First-principles data

Compound  Symmetry  Case  Theory  Remark  Result  measured
GdYbAl2O6  P-3m1, #164  -  MACE-MPA-0 (machine-learned potential)  -  lowest optical phonon at the zone centre (negative if imaginary) 66.49 cm⁻¹  -
pyrite-type PtP2  Pa-3, #205  +1.5% biaxial strain in the (001) plane  PBE  -  calculated smallest direct gap 1.510 eV  -
K6TaNbO16  C2  -  PBE  doubtful  hole mass (harmonic mean over directions) 4.275 m_e  -
NaH6TeO6F  R3, #146  -2.4% uniaxial strain along [0001]  PBEsol  doubtful  hole mass (harmonic mean over directions) 5.717 m_e  -
In2GeSiO7  Cm  -2.25% biaxial strain in the (001) plane, other dimensions held  LDA  -  calculated smallest direct gap 2.837 eV  -
ordered Sn0.25Si0.75O2  Cmmm, #65  -0.8% uniaxial strain along [001]  AM05  -  calculated band gap 3.59 eV  -
VNbSe4  P21/c, #14  -  HSE06+D3(BJ)  -  largest spin moment on one atom 1.931 μB  -
vacancy-ordered double perovskite Rb2SnCl6  Fm-3m, #225  +3% uniaxial strain along [110]  PBEsol  doubtful  hole mass (harmonic mean over directions) 1.476 m_e  -
delafossite CuCrO2  -  at 6 GPa  PBE  doubtful  lattice constant c 17.52 Å  CuCrO2 (mcconnellite, R-3m) at ambient pressure: a = 2.975, c = 17.102 Å
Sr2ScBiO6  P4/mmm, #123  -  SevenNet-l3i5+D3(BJ) (machine-learned potential)  -  formation energy -2.44 eV per atom  -
K3BiMn2O6  Fddd, #70  -  PBE+U  -  volume 15.0 Å³ per atom  -
Sr2Fe2OS2F2  I4/mmm, #139  spins alternating (101) planes  PBEsol  -  largest spin moment on one atom 3.104 μB  Sr2Fe2OS2F2 (I4/mmm): ordered moment = 3.3 μB (for Fe, give or take 0.1, taking the structure to be a non-collinear two-k one, at 12 to 20 K, by neutron diffraction, on a powder)
Zr2Ti2Si3Ge  Pm, #6  -1.2% biaxial strain in the (100) plane  PBE  -  calculated band gap 0.00 eV  -
10H-ZnS  -  -  HSE06@PBE  -  calculated smallest direct gap 3.420 eV  ZnS (sphalerite, F-43m): band gap = 3.6 eV (at Γ)
W3MoSe8  Pmm2  -1.6% uniaxial strain along [100]  LDA  -  calculated band gap 0.95 eV  -
fcc Co  -  -  PBE  -  elastic Debye temperature 510.6 K  Debye temperature = 410 K (cubic)
WS2  -  atomically thin sheet  PET-OMat-S (machine-learned potential)  -  lowest optical phonon at the zone centre (negative if imaginary) 287.6 cm⁻¹  -
cubic Rb2TeI6  -  -  PET-OMat-S (machine-learned potential)  -  volume 47.3 Å³ per atom  -
Fe2CoNi5  Pmmm, #47  -  rev-vdW-DF2  -  density of states within about 0.2 eV of the Fermi level 0.701 states/eV per atom; spin polarisation near the Fermi level -56.11 %; largest spin moment on one atom 2.791 μB  -
VRe2Sn  Ama2, #40  -  PBEsol  -  density of states at the Fermi level 0.847 states/eV per atom  -
AlNbO4  I41/a  -  SevenNet-l3i5 (machine-learned potential)  -  bulk modulus 210 GPa  -
Cd4SiS6  Cc  +5.4% shear strain between [010] and [100]  HSE06+D3(BJ)  -  calculated smallest direct gap 2.604 eV  unstrained Cd4SiS6 (monoclinic, Cc): band gap = 2.75 eV
CdSnO3  Cm, #8  -  SevenNet-0 (machine-learned potential)  -  volume 13.0 Å³ per atom  -
Mg3Zn5O8  Pm  Pm order with 54% unlike pairs  PBEsol  -  calculated band gap 1.57 eV  -